First-principles data

InAuHf (F4̄3m) was studied in PET-OMat-S (machine-learned potential), where its Voigt–Reuss–Hill shear modulus equals 49.26 GPa, its E_Hill equals 129.1 GPa, its elastic stiffness c11 equals 165.7 GPa, its elastic stiffness c12 equals 86.87 GPa, its elastic stiffness c44 equals 57.18 GPa and its Poisson's ratio (Voigt–Reuss–Hill average) equals 0.310. AlB2N3 (P3m1) (+0.5% uniaxial strain along [11-20]) was studied in DFT-PBEsol, where its strain-induced change in total energy equals 0.270 meV per atom and its uniaxial stress σ (positive in tension) equals 2.437 GPa. SrZnSi (P63/mmc) was studied in DFT-HSE06 (remark: without LO-TO splitting), where its highest phonon wavenumber at q = 0 (without LO–TO splitting) equals 294 1/cm. Within DFT-PBEsol, cesium triiodide (R3̄m) is found to have a mean atomic volume of 45 A^3/atom. Experimentally, CsI3 (Pnma) has a volume of 47.45 Å³/atom (diffraction).